[r2SCAN+rVV10] HgMn4S2Te3 (space group R3m, No. 160), in the HgZn4S2Te3 lattice: net magnetization = 1.99 μ_B/atom
[GGA-PBEsol] MoCuAl2 (space group P4/mmm, No. 123): net magnetization = 0.06 μ_B/atom
[LDA] MnAu2 (space group I4/mmm, No. 139): net magnetization = 1.26 μ_B/atom; vs experiment: saturation moment per atom = 1.16 μB (tetragonal, in a saturating field, field-induced ferromagnetic state, extrapolated to infinite field and 0 K, magnetization)
[HISS] FeCo3 (space group R-3m, No. 166): net magnetization = 2.25 μ_B/atom
[vdW-DF] MnFeZn4 (space group P4/mmm, No. 123): net magnetization = 0.89 μ_B/atom
[r2SCAN+SOC] Co2GaGe (space group Fm-3m), +3% biaxial strain in the (001) plane: net magnetization = 0.37 μ_B/atom
[LDA] Ta2Ti2CN3 (space group P3m1, No. 156), in the Ta2W2CN3 lattice: net magnetization = 0.03 μ_B/atom
[r²SCAN] AuMnO2 (space group C2/m, No. 12) (remark: not the ground state): net magnetization = 1.00 μ_B/atom
[HSE] BaCrSO (space group P2_1/m, No. 11): net magnetization = 0.00 μ_B/atom
[PBEsol+SOC] CrSn4 (space group Im-3m, No. 229), in the CrAl4 lattice: net magnetization = 0.32 μ_B/atom
[LDA] Mn3RhAs (space group P-4m2, No. 115) (remark: doubtful: it relaxed to a cell whose proportions differ from the given one's by over 8%): net magnetization = 0.00 μ_B/atom
[HSE] L10 FePt (space group P4/mmm), at 12 GPa: net magnetization = 1.81 μ_B/atom; vs experiment: FePt (P4/mmm) at ambient pressure: net moment = 1.7 μB/atom
[r²SCAN] Pd2Fe7 (space group P-31m, No. 162), in the Co2Fe7 lattice: net magnetization = 2.08 μ_B/atom
[AM05] AlCo3Pt2 (space group P2/m, No. 10), in the FeCo3Pt2 lattice: net magnetization = 0.67 μ_B/atom
[HSE12s] AgO2F6 (space group P-1, No. 2), at 1 gigapascals: net magnetization = 0.11 μ_B/atom
[LDA] FePd (space group I4_1/amd, No. 141), under biaxial strain of +1% in the (001) plane, other dimensions fixed: net magnetization = 1.57 μ_B/atom; vs experiment: unstrained FePd (disordered fcc, Fm-3m): saturation moment per atom = 1.5 μB (298 K, atomically disordered)
[r²SCAN] MnGe4 (space group Im-3m, No. 229): net magnetization = 0.70 μ_B/atom
[LDA (VWN)] Ni5Ag (space group P4/mmm, No. 123): net magnetization = 0.46 μ_B/atom
[HSE] Ti3Mg5 (space group Pmmm, No. 47), in the Ti3In5 lattice: net magnetization = 0.56 μ_B/atom
[HSE03] Mn2CoSn (space group F-43m, No. 216): net magnetization = 2.27 μ_B/atom; vs experiment: saturation moment per atom = 0.745 μB (polycrystal, 5 K, SQUID)
[r2SCAN0] CsOsF6 (space group R-3, No. 148): net magnetization = 0.38 μ_B/atom
[HISS] spinel Ni2GeO4: net magnetization = 0.57 μ_B/atom
[LDA] Fe3Co4Ge (space group P4/mmm, No. 123), at 2 gigapascals: net magnetization = 1.77 μ_B/atom
[LDA] full-Heusler MnCo2Al, under biaxial strain of +1.6% in the (001) plane, other dimensions fixed: net magnetization = 1.01 μ_B/atom; vs experiment: unstrained MnCo2Al (L2_1 Heusler, Fm-3m): saturation moment per atom = 1.01 μB